Simulation summary

compound; symmetry; system; method; remark; result; experiment
Mg4VO5; I4/m; spins up-up-down; r2SCAN; -; "max. atomic spin moment ms 2.502 Bohr magnetons; total energy difference ΔE relative to the FM-initialised state -36.01 meV per V atom"; -
In4AlP4Sb; Imm2; -1.5% biaxial strain in the (001) plane; HSE06; doubtful; imaginary refractive index (589 nm) 0.249; -
CaMn2O5; Pmmn; +1% uniaxial strain along [001]; PBEsol+DMFT; -; "largest lasting magnetic moment of any d shell in the paramagnetic regime 2.882 Bohr magnetons; highest instantaneous on-site magnetic moment of the d electrons 3.095 Bohr magnetons"; -
SrAu2F12; P-4m2; -; r²SCAN+D3(BJ); -; atomic volume 16.1 Å^3/atom; -
Y3Pd2Mg; P4/mmm; -; HISS; -; density of electronic states g(E) within roughly 0.2 eV on either side of the Fermi level 0.631 states/eV per atom; -
Sc3SbIn2F14; Imm2; -; PBEsol; -; heat of formation -3.12 eV atom⁻¹; -
Mg4HgTe5; R-3m; at 2 GPa; PBEsol; -; density of electronic states g(E) within roughly 0.2 eV on either side of the Fermi level 0.226 states/eV per atom; -
W3MoO12; I4mm; +2% biaxial strain in the (110) plane, other dimensions held; HSE06; -; computed bandgap 1.43 eV; -
PtTe2O6F2; P-3; -; LDA (VWN); -; density of electronic states g(E) within roughly 0.4 eV on either side of the Fermi level 0.407 states/eV per atom; -
Ir5Pt; Cmmm; -; r2SCAN; -; "lattice parameter a 3.863 Å; unit cell dimension b 11.63 Å; lattice parameter c 3.864 Å; ρ 22.12 g/cc; average nearest-neighbor distance ⟨dNN⟩ 2.697 Å"; -
Pd2C; I4/mcm; on the lattice of Pd2B; PBEsol; -; density of electronic states g(E) within roughly 0.2 eV on either side of the Fermi level 0.512 states/eV per atom; -
defect chalcopyrite MnGa2Se4; -; +1% uniaxial strain along [001], other dimensions held; WC; -; max. atomic spin moment ms 4.199 Bohr magnetons; unstrained MnGa2Se4 (I-4): ordered moment = 4.8 μB (for Mn, neutron powder diffraction at 4.2 and 3 K)
Co2PtSiGe; Amm2; -; LDA; -; computed bandgap 0.00 eV; -
C4H11NO2S; Pmn21; +3.38% shear strain between [100] and [001]; rVV10; -; "harmonic average of the effective mass of holes over crystal directions 1.435 m_0; energy relative to the unstrained structure 0.482 meV atom⁻¹; τ_shear 0.539 GPa"; -
RuRhNiAg; Cmm2; -; PBEsol; -; atomic volume 13.7 Å^3/atom; -
RbYbSe2; R-3m; -; mBJ; 4f levels left out; computed bandgap 3.10 eV; -
Ti4W5; P-3m1; +2% biaxial strain in the (10-10) plane; r2SCAN; -; "lattice parameter c 8.228 Å; ρ 12.59 g/cc; average nearest-neighbor distance ⟨dNN⟩ 2.638 Å; shortest bond length from Ti to its first coordination sphere 2.651 Å; first-shell Ti bond distance (max.) 3.205 Å; (10-10) out-of-plane strain -2.260 %"; -
Li2CN2; I4/mmm; -; LDA; -; effective mass of electrons 0.70 m_0; -
Y2Mn3FeSi4; P-4m2; +4.5% shear strain between [001] and [110]; PBEsol; -; computed bandgap 0.00 eV; -
FeSn2; I4/mcm; -0.8% biaxial strain in the (001) plane; WC; -; atomic volume 18.0 Å^3/atom; unstrained FeSn2 (I4/mcm): volume = 18.97 Å³/atom (diffraction)
Pb2SeS; P4/mmm; +3% shear strain between [001] and [110]; HSE06; -; computed bandgap 0.62 eV; unstrained PbS0.5Se0.5 (alloy, Fm-3m): band gap = 0.33 eV (300 K)
Mn2GeSn; P4/mmm; on the lattice of Mn2GeAl; LDA; -; "density of electronic states g(E) within roughly 0.2 eV on either side of the Fermi level 1.019 states/eV per atom; average Fermi velocity 2.760 10⁵ m/s; near-EF spin polarization -23.79 %; max. atomic spin moment ms 0.592 Bohr magnetons; magnetocrystalline anisotropy energy (MAE, easy axis positive) 0.002 meV atom⁻¹; E_MCA/V (easy axis positive) 0.024 MJ/m³"; -
SnSiC2; Pmm2; -; rev-vdW-DF2; -; "density of electronic states g(E) within roughly 0.2 eV on either side of the Fermi level 0.336 states/eV per atom; average Fermi velocity 6.467 10⁵ m/s"; -
TaFe4Au; F-43m; -; WC; -; "density of electronic states g(E) within roughly 0.2 eV on either side of the Fermi level 0.548 states/eV per atom; near-EF spin polarization -2.60 %; max. atomic spin moment ms 1.687 Bohr magnetons"; -
NpSi3; P4/mmm; +0.8% biaxial strain in the (001) plane; PET-OMat-S (machine-learned potential); -; "energy relative to the unstrained structure 1.147 meV atom⁻¹; mean in-plane normal stress in the tension-positive convention 1.419 GPa"; -
Nb6Ni3Pt; Amm2; at 8 GPa; PBEsol; -; density of electronic states g(E) within roughly 0.2 eV on either side of the Fermi level 0.686 states/eV per atom; -
Gd2S3-type Sc2O3; -; -; rigid-ion Morse (force field); -; atomic volume 11.2 Å^3/atom; Sc2O3 (Ia-3): volume = 11.80 Å³/atom (diffraction)
K2CrSe2; Ibam; -; r2SCAN; not the ground state; "ρ 3.156 g/cc; average nearest-neighbor distance ⟨dNN⟩ 2.845 Å; lattice parameter a 6.844 Å; unit cell dimension b 13.58 Å; lattice parameter c 6.527 Å; average Cr-site bond length (4 nearest neighbors) 2.532 Å"; -
Li7Mg5Ni4Ag2; Cm; -; vdW-DF-C09; -; computed bandgap 0.00 eV; -
cubic TaC; -; +1.6% biaxial strain in the (001) plane; r2SCAN; doubtful; energy relative to the unstrained structure 14.41 meV atom⁻¹; -
NbV5; P-3m1; -2% uniaxial strain along [0001]; r2SCAN; -; "density of electronic states g(E) within roughly 0.2 eV on either side of the Fermi level 1.508 states/eV per atom; energy relative to the unstrained structure 1.442 meV atom⁻¹; uniaxial tensile stress (negative in compression) -1.689 GPa"; -
TaMoRu2Ni2Si6; Cm; +2% uniaxial strain along [001]; r2SCAN; -; "lattice parameter a 13.58 Å; unit cell dimension b 3.866 Å; lattice parameter c 6.925 Å; ρ 7.101 g/cc; average nearest-neighbor distance ⟨dNN⟩ 2.413 Å; shortest bond length from Ru to its first coordination sphere 2.425 Å"; -